Computed values

compound  symmetry  system  theory  remark  result  experimental value
Sc₂InAl₃N₆  Cm  biaxial ε∥ = -1.5%, (001) plane  r²SCAN  -  longest N bond length in the first coordination shell 2.630 Å; lattice strain Δd/d0 of the (001) planes 1.537 %  -
zinc-blende SnC  F-43m  -  LDA  -  double refraction (ne − no) 0.000  -
AlAsO4  I-4  -  GGA-PBEsol  -  electron effective mass m* 0.59 m_0  -
ZrNb3  P2/m  -  MACE-MPA-0 (machine-learned potential)  -  mean atomic volume 19.4 Å^3/atom  -
FeCoNi2B2  Fmm2  +1.5% shear strain between [100] and [010]  GGA-PBE  -  magnetic moment per atom 0.53 μB per atom  -
In₂SbAs  P1  -  GGA-PBEsol  -  mass per unit volume 5.647 g cm⁻³; average nearest-neighbor distance ⟨dNN⟩ 2.683 Å; unit-cell edge length a 7.719 Å; lattice parameter b 7.721 Å; lattice constant c 7.725 Å  -
Al3GaO6  R3  -  PBE+D2  -  electron effective mass m* 0.38 m_0  -
Sn₂ZrTiO₆  Amm2  -  WC  -  computed smallest valence-to-conduction band gap at the same k-point 1.452 eV  -
defect pyrochlore CsW₂O₆  -  -  GGA-PBE  -  unit-cell edge length a 10.45 Å; mass per unit volume 6.955 g cm⁻³; average nearest-neighbor distance ⟨dNN⟩ 2.098 Å  a = 10.321 Å (single crystal, 250 K, synchrotron single-crystal X-ray diffraction)
Sc₂Te₃  C2/c  biaxial ε∥ = +1%, (001) plane  GGA-PBEsol  -  energy relative to the unstrained structure 1.030 meV per atom; average in-plane normal stress (+ tensile, − compressive) 0.818 GPa  -
LuOI  P4/nmm  biaxially strained by +2% in the (001) plane, cell otherwise fixed  PBE+D3(BJ)  -  energy relative to the unstrained structure 8.653 meV per atom; average in-plane normal stress (+ tensile, − compressive) 3.103 GPa  -
AuTlSe₂  I4̄m2  biaxial ε∥ = +0.5%, (001) plane  LAK  -  density of states N(E) averaged over approximately EF ± 0.2 eV 0.727 states/eV per atom; average electron speed at the Fermi level 3.824 10⁵ m/s  -
Li2SrSnS4  I-42m  at 3 GPa  GGA-PBEsol  -  unit-cell edge length a 6.552 Å; lattice constant c 7.561 Å; mass per unit volume 3.565 g cm⁻³; average nearest-neighbor distance ⟨dNN⟩ 2.464 Å; shortest Li–X distance (X in the first shell) 2.404 Å; longest Li bond length in the first coordination shell 2.404 Å  Li2SrSnS4 (tetragonal, I-42m) at ambient pressure: a = 6.659, c = 7.918 Å, density = 3.296 g/cm³ (calculated from X-ray cell)
Mo₆PbS₈  R3̄  -  PET-OMat-S (machine-learned potential)  -  ΔEf -0.70 eV/atom  -
PbTiO2Te  I4mm  at 10 GPa  PBE+SOC  -  computed bandgap energy 0.00 eV  -
TiSnNbS6  Cm  -  rev-vdW-DF2  doubtful  density of states N(E) averaged over approximately EF ± 0.2 eV 0.294 states/eV per atom  -
MnAl₂TiO₆  R3  -  GGA-PBEsol  -  magnetic moment per atom 0.50 μB per atom  -
LiLaTi₂O₆  I4̄2m  pressurized to 4.5 GPa  RPBE  doubtful  electron effective mass m* 0.75 m_0  -
WMoO₆  P4mm  biaxial ε∥ = -1.5%, (001) plane  GGA-PBE  -  unit-cell edge length a 5.251 Å; mass per unit volume 5.430 g cm⁻³; average nearest-neighbor distance ⟨dNN⟩ 1.808 Å; longest O bond length in the first coordination shell 1.896 Å  -
TiSSe  P3m1  on the lattice of HfSSe  PBE+D3(BJ)  -  Voigt–Reuss–Hill shear modulus 16.76 GPa; isotropic Young's modulus in the Voigt–Reuss–Hill (VRH) scheme 36.03 GPa; C11 78.42 GPa; C12 8.86 GPa; C13 -1.94 GPa  -
4H-ZnSe  -  biaxial ε∥ = +1.2%, (0001) plane  GGA-PBEsol  -  energy relative to the unstrained structure 2.359 meV per atom; average in-plane normal stress (+ tensile, − compressive) 1.534 GPa  -
high quartz (SiO₂)  -  -  GGA-PBE  -  energy relative to the P213 phase 7.68 meV per atom  -
Cd₂HgCl₆  Immm  -  optB86b-vdW  doubtful  hole effective mass (harmonic mean over directions) 1.331 m_0  -
fluorite-type LuH₂  -  -  WC  -  density of states N(E) averaged over approximately EF ± 0.2 eV 0.193 states/eV per atom; average electron speed at the Fermi level 7.155 10⁵ m/s  -
Ta₃Nb₅N₈  Pm  -  GGA-PBEsol  -  density of states N(E) averaged over approximately EF ± 0.4 eV 0.198 states/eV per atom  -
WMoSe₄  P6̄m2  biaxially strained by +3.6% in the (0001) plane, cell otherwise fixed  HSE  -  computed smallest valence-to-conduction band gap at the same k-point 1.452 eV  unstrained WMoSe4 (alloy, P63/mmc): smallest direct gap = 1.56 eV (optical absorption at room temperature)
rock-salt NaI  -  -  GGA-PBEsol  -  mass per unit volume 3.813 g cm⁻³; average nearest-neighbor distance ⟨dNN⟩ 3.196 Å; unit-cell edge length a 6.392 Å; I-site bond length averaged over the 6 nearest neighbours 3.196 Å  density = 3.67 g/cm³ (undoped), a = 6.46 Å (300 K)
Fe₃PtNi₃  R3m  biaxial ε∥ = +1.2%, (0001) plane  LDA  -  magnetic moment per atom 1.47 μB per atom  -
AlGe2TaO6  P4/mmm  at 10 GPa  GGA-PBEsol  -  computed bandgap energy 1.17 eV  -
CsCl-type LiAg  Pm3̄m  -  r²SCAN  -  mean atomic volume 15.4 Å^3/atom  volume = 15.90 Å³/atom (diffraction)
LaNbO4  P2/c  on the lattice of YNbO4  r²SCAN  -  computed smallest valence-to-conduction band gap at the same k-point 4.142 eV  unstrained LaNbO4 (monoclinic fergusonite, C2/c): band gap = 4.35 eV (powder, UV-vis diffuse reflectance)
PtNi₃Ge₂Si₂  Pm  under uniaxial strain of +2% in the [001] direction  GGA-PBEsol  -  longest Ni bond length in the first coordination shell 2.836 Å; average Poisson strain -0.660 %  -